Calculated properties

LiZnAuSn [F-43m], at 4.5 GPa by DFT-r2SCAN => electronic density of states near the Fermi level (within about 0.2 eV) 0.200 states/eV per atom, average electron speed at the Fermi level 11.36 10⁵ m/s
ordered Mg0.5Cd0.5Te [I-42d], uniaxial [001] strain of +3% by DFT-PBE => average volume per atom 35.5 Å³/atom
Al3PAs2 [I-4m2] by GFN1-xTB (tight binding) => average volume per atom 21.5 Å³/atom
K2TeBr6 [Fm-3m], under 2 GPa pressure by MACE-MPA-0 (machine-learned potential) => average volume per atom 32.7 Å³/atom [measured: K2TeBr6 (Fm-3m) at ambient pressure: volume 34.47 Å³/atom (diffraction)]
Ni3ZnN [Pm-3m], on the lattice of Ni3ZnC by DFT-PBE => electronic density of states near the Fermi level (within about 0.2 eV) 0.678 states/eV per atom, maximum local spin moment 0.000 μ_B
Hf2Lu2O7 pyrochlore by PW91 => effective mass of electrons 0.53 m₀
MnCoPd3Ni3 [P-4m2], -3% biaxial strain in the (001) plane, other dimensions held by DFT-PBE => ⟨dNN⟩ 2.530 Å, shortest Pd–X distance (X in the first shell) 2.538 Å, first-shell Pd bond distance (max.) 2.710 Å
monoclinic HfO2, biaxial ε∥ = -2.25%, (001) plane by DFT-PBEsol => effective mass of electrons 1.22 m₀